Calculated properties

3R-Lu2CCl2 by r2SCAN+D3(BJ) -> lattice parameter a 3.579 Å, unit cell dimension c 27.13 Å, density ρ 7.167 g/cc, average distance from each atom to its closest neighbor 2.536 Å, average distance from Lu to its 6 nearest neighbors 2.562 Å [experiment: a = 3.602, c = 27.16 Å (3-layer polytype, X-ray diffraction)]
wurtz-kesterite Ag2ZnSiS4, uniaxial strain ∥ [001]: -1% by HSE06 -> V/N 21 Å^3/atom
Co2Al2Si [P-3m1, #164] by HISS -> V/N 12 Å^3/atom
CoPdAgIn [Pmmm, #47], applied [001]–[010] shear of +1.5% by AM05+SOC -> net spin moment 0.3 μB per atom
YNiLiSi2 [I-4m2, #119] by r2SCAN -> heat of formation -0.7 eV per atom
CaNi2PdZn2 [P-3m1, #164] by r2SCAN -> density ρ 6.846 g/cc, average distance from each atom to its closest neighbor 2.560 Å, lattice parameter a 4.144 Å, unit cell dimension c 6.437 Å, mean distance between the palladium site and the 12 closest atoms 2.683 Å
CdBeSe2 [Cm, #8], cell parameters taken from MgBeSe2 by mBEEF -> theoretical Eg^dir 2.403 eV
ScCuSnS3 [P2_1/m, #11] by PBEsol (remark: without LO-TO splitting) -> ω_max(Γ) 305 cm^-1
MgHfAu2 [Fm-3m, #225] by PBEsol (remark: without LO-TO splitting) -> ω_max(Γ) 242 cm^-1
Hf2OSe [P6_3/mmc, #194] by SCAN+rVV10 -> DOS within ~0.2 eV of EF 0.253 states/eV per atom
SrWF6 [P312] by PBEsol -> heat of formation -2.8 eV per atom
CsGaBr3 [C2/m, #12] by r2SCAN -> mh* (harmonic average over directions) 2.310 m₀
3R-molybdenum ditelluride by rVV10 -> relative energy vs. the 2H polytype 2.82 meV/atom
HSbS2 [C2/m, #12] by rVV10 -> V/N 22 Å^3/atom
Cu2PbS2Se [Imm2, #44] by PET-MAD-S 1.6 (machine-learned potential) -> frequency of the lowest Γ-point optical mode (negative values denote imaginary frequencies) 47.69 cm^-1
nitrogen (N) [P4_2/mnm, #136], at 3 gigapascals by HSE06+D3 -> unit cell dimension c 4.824 Å, density ρ 1.492 g/cc, average distance from each atom to its closest neighbor 1.101 Å [experiment: N2 (solid) at ambient pressure: density 1.026 g/cm³ (solid nitrogen, cryogenic)]